compound  symmetry  case  functional  remark  result  experiment
tetragonal MgZnO₂  P-4m2, no. 115  (001) in-plane biaxial strain of +1.2%  PBEsol  -  electron effective mass m* 0.26 m_e  -
Heusler Co₂MnSi  Fm-3m, no. 225  -  PBE  -  average v_F 5.291 10⁵ m/s; largest on-site spin moment 2.855 μB  ordered moment 3.6 μB (L21, for Mn)
tetragonal BaSrNb₂O₆  P4/mmm, no. 123  -  PBE  -  Fermi-level density of states 0.266 states/eV per atom  -
SnGeSe2  P21/m  Pm order with 0% unlike pairs  rev-vdW-DF2  -  cell volume per atom 25 Å³/atom  -
orthorhombic InAlPAs  Pmm2, no. 25  -  r2SCAN+D3(BJ)  -  computed band gap 1.4 eV  -
trigonal Ga₂TeSe  P-3m1, no. 164  ε_[1-100] = +0.75%, uniaxial  PBE0  -  computed min. direct gap 1.751 eV  GaTe0.5Se0.5 (alloy, monoclinic, C2/m): band gap 1.8 eV (nanostructure, photoluminescence)
tetragonal BaCaZr₂O₆  P4/mmm, no. 123  P4/mmm starting geometry (form 2)  PBE  doubtful: it includes the strain energy of another functional's geometry  E − E(P4/mmm, form 1) -5.00 meV/atom  -
wurtzite aluminum antimonide  -  -  LDA  doubtful  ε(0) 13  AlSb (F-43m): static permittivity 12.04